Crystal, Symmetry, System, Theory, Remark, Result, experiment
BaCaHgF6, Imm2, -, r²SCAN, -, electron band mass 0.74 m0, -
PNO, I212121, -, DD-r2SCANH, -, calculated minimum direct band gap 9.046 eV, -
monoclinic wolframite ScNbO4, -, -, r²SCAN, -, ε(0) 25.1, -
Be2Sn2P3As, C2, "+2.4% biaxial strain in the (001) plane, other dimensions held", GGA-PBEsol, without LO-TO splitting, highest phonon wavenumber at q = 0 (without LO–TO splitting) 533 1/cm, -
Cd2Mn3SSe4, R3m, -, HSE06, not the ground state, calculated bandgap 1.38 eV, -
Ta5Zn, P-62m, -, optB86b-vdW, -, mean density of states in a window of roughly ±0.2 eV centred on EF 1.347 states/eV per atom, -
Mg4SnS4Te, R3m, -, r²SCAN, -, harmonic mean of the directional hole effective masses 0.508 m0, -
W2Ti4C5Si, P3m1, on the lattice of W2Mo4C5Si, optB88-vdW, -, mean density of states in a window of roughly ±0.4 eV centred on EF 0.539 states/eV per atom, -
V, Pm-3n, -, PET-MAD-S 1.6 (machine-learned potential), -, volume per atom 13.6 Å^3/atom, V (Im-3m): volume = 13.86 Å³/atom (diffraction)
LaPdGe2Si, I4mm, "+2% biaxial strain in the (100) plane, other dimensions held", MACE-MPA-0 (machine-learned potential), -, lowest ω_opt(Γ) (< 0 if imaginary) 80.43 1/cm, -
Zn2GeO4, I-42m, -, PBEsol on HSE06 bands with spin–orbit coupling, -, isotropic average of the electron mobility at room temperature 122.1 cm²/(V s); in-plane (basal) electron mobility at room temperature 121.2 cm²/(V s); electron mobility along the c axis at room temperature 123.9 cm²/(V s), -
LiAcPb2Se4, I4/mmm, -, SevenNet-l3i5 (machine-learned potential), -, bulk modulus B0 39 GPa, -
Cu2In, C2/c, -1.2% biaxial strain in the (010) plane, r²SCAN, -, lowest ω_opt(Γ) (< 0 if imaginary) 47.62 1/cm, -
AgCu5, Cmmm, -, HSE06, -, lowest ω_opt(Γ) (< 0 if imaginary) 108.2 1/cm, -
Sn7Si9, R3m, -, GGA-PBEsol, -, mean density of states in a window of roughly ±0.4 eV centred on EF 0.173 states/eV per atom; Voigt–Reuss–Hill shear modulus 30.41 GPa; Hill Young's modulus EH 78.25 GPa; stiffness matrix element C11 100.0 GPa; stiffness matrix element C12 44.02 GPa; stiffness matrix element C13 33.69 GPa, -
BiAlPAs, P-4m2, -, r²SCAN, -, volume per atom 27.5 Å^3/atom, -